Relaxed structures from a DFT study of interstitial As in PbSe (Fm-3m)

They can include metastable forms and reference structures, such as a clean host or a free molecule. Learned potentials proposed many of the starting structures, and made any amorphous part.

A periodic cell (AsPb27Se27, atomic moments summing to 0.6 μB), relaxed in r2SCAN+rVV10:
55
Lattice="9.2109 0 -9.2109 0 9.2109 -9.2109 9.2109 9.2109 0" pbc="T T T"
Pb 15.384 15.35 -18.377
Se 12.28 12.244 -15.477
Pb 6.168 9.221 -15.358
Se 9.2 9.214 -15.35
Pb 12.291 9.258 -15.382
Pb 9.247 12.273 -15.356
Se 15.396 15.345 -15.417
Pb 18.391 15.347 -15.365
Pb 15.359 12.293 -15.319
As 13.034 14.589 -13.019
Se 9.343 6.107 -12.262
Pb 12.286 6.197 -12.281
Se 6.098 9.218 -12.294
Pb 9.217 9.177 -12.268
Se 12.245 9.175 -12.267
Pb 15.395 9.252 -12.265
Se 15.446 12.23 -12.306
Pb 18.408 12.247 -12.256
Se 9.223 12.264 -12.289
Pb 6.379 6.211 -12.174
Pb 12.16 12.075 -12.119
Se 11.725 15.99 -11.729
Se 12.221 6.123 -9.326
Pb 6.171 3.062 -9.201
Se 9.175 3.065 -9.2
Se 6.079 6.136 -9.226
Pb 9.215 6.132 -9.209
Pb 0.014 9.192 -9.201
Se 3.042 9.237 -9.169
Pb 6.137 9.223 -9.171
Se 9.189 9.212 -9.214
Pb 12.285 9.188 -9.187
Se 15.322 9.213 -9.22
Pb 3.076 12.245 -9.183
Se 6.122 12.268 -9.23
Pb 9.186 12.27 -9.157
Se 12.254 12.275 -9.211
Se 9.148 15.357 -9.168
Pb 3.095 6.109 -8.968
Pb 12.208 6.192 -6.379
Se 6.139 3.06 -6.165
Se 6.138 9.211 -6.162
Pb 3.094 3.103 -6.117
Pb 6.128 6.142 -6.109
Se 9.229 6.141 -6.116
Se 3.094 6.154 -6.057
Pb 9.198 9.221 -6.11
Se 12.266 9.215 -6.116
Se 9.202 12.271 -6.147
Pb 3.153 0.304 -3.128
Se 3.125 3.223 -3.144
Se 6.046 6.14 -3.11
Pb 8.973 6.096 -3.092
Se 9.147 9.232 -3.065
Pb 6.148 3.101 -3.05
